DFT results

hcp Ag, uniaxial strain ε = +2% along [1-100] by DFT-PBEsol => room-temperature resistivity 2.0 uOhm cm [experimental value: unstrained Ag (fcc, Fm-3m): resistivity = 1.62 μΩ cm (293 K)]
TiCd (space group P4/nmm, #129), biaxial ε∥ = +1%, (001) plane by DFT (r2SCAN) => basal-plane ρλ 14.04 10⁻¹⁶ Ω m², product of resistivity and electron mean free path along the c direction 20.10 10⁻¹⁶ Ω m², mean in-plane stress σ∥ (positive = tensile) 1.599 GPa
B2 NiAl (space group Pm-3m, #221) by PW91 => density of states within about 0.2 eV of the Fermi energy 0.412 states/eV per atom, average electron speed at the Fermi level 7.250 10⁵ m/s
cubic Ca3PCl3, biaxial ε∥ = -3%, (001) plane by HSE06@PBE => calculated Eg^dir 2.661 eV
brucite MgH2O2 (space group P-3m1, #164), +1.2% [11-20]/[1-100] shear strain by PBE0@PBE => calculated band gap Eg 7.26 eV
L12 ScAl3 by DFT-PBEsol => incompressibility 92 GPa [experimental value: bulk modulus = 99 GPa (L1_2, 298 K)]
Nb2Si2CN (space group P4mm) by RPBE => density of states within about 0.2 eV of the Fermi energy 0.341 states/eV per atom
TaTiMo2 (space group Fm-3m) by DFT-PBEsol => room-temperature resistivity 12.0 uOhm cm
AlB2-type TiB2 (space group P6/mmm, #191), at 1.5 GPa by DFT-PBE => product of resistivity and electron mean free path along the c direction 28.82 10⁻¹⁶ Ω m²
TiO2-II by DFT (r2SCAN) => ΔEf -3.36 eV atom⁻¹ [experimental value: TiO2 (phase not stated): formation enthalpy = -3.264 eV/atom (298 K)]
LiBC (space group P63/mmc), +0.5% uniaxial strain along [1-100] by CHGNet 0.3.0 (machine-learned potential) => strain energy 0.228 meV per atom, σ (uniaxial, tension positive) 1.827 GPa
B2 ZrRu (space group Pm-3m, #221) by DFT-PBEsol (remark: without LO-TO splitting) => highest optical phonon frequency at Γ 191 1/cm
wurtzite InN, at 15 GPa by PBEsol+D3(BJ) => calculated Eg^dir 0.171 eV [experimental value: InN (P63mc) at ambient pressure: band gap = 0.7 eV (approximate)]
Li2CaSiO4 (space group I-42m) by DFT-PBEsol => stiffness matrix element C33 100.1 GPa, stiffness matrix element C44 67.38 GPa, VRH Poisson's ratio 0.261, speed of sound (longitudinal, polycrystalline) 7.620 km s⁻¹, polycrystalline shear wave velocity 4.332 km s⁻¹, Debye characteristic temperature from elastic data 661.7 K
wurtzite AlN (space group P6_3mc, #186), (0001) plane strained biaxially by -2.25%, remaining dimensions unchanged by AM05 => harmonic mean of the directional hole effective masses 0.784 m0, strain energy 17.61 meV per atom, mean in-plane stress σ∥ (positive = tensile) -12.60 GPa
CdPbS2 (space group P-4m2, #115), lattice fixed to that of CdHgS2 by DFT (LDA) => calculated band gap Eg 0.39 eV
AgCuAl (space group F-43m) by DFT (LDA) => volume per atom 16.0 Å³/atom
TlI (space group Cmcm, #63) by HSE06@PBE => calculated band gap Eg 2.63 eV [experimental value: band gap = 2.8 eV]
PdNiSn2 (space group P-3m1, #164) by DFT-PBEsol => unit-cell edge length a 3.995 angstrom, lattice parameter c 5.272 angstrom, calculated density 9.172 g/cm3, average nearest-neighbor distance 2.612 angstrom
hexagonal WC (space group P-6m2) by DFT (r2SCAN) => room-temperature resistivity 12.9 uOhm cm [experimental value: resistivity = 19.2 μΩ cm (WC type)]
TaWTiRu (space group F-43m, #216), lattice fixed to that of TaWMoRu by DFT (LDA) => calculated band gap Eg 0.00 eV
MgZnO2 (space group P4/mmm), -1.2% biaxial strain in the (001) plane by DFT-PBEsol => calculated Eg^dir 2.970 eV [experimental value: MgZnO2 (alloy, P63mc): band gap = 4.5 eV (film)]
Ti2AlC MAX phase (space group P6_3/mmc, #194), at 5 GPa by SevenNet-0 (machine-learned potential) => volume per atom 13.5 Å³/atom
B1 CaO by DFT-PBE => incompressibility 106 GPa [experimental value: bulk modulus = 111 GPa (halite, static compression)]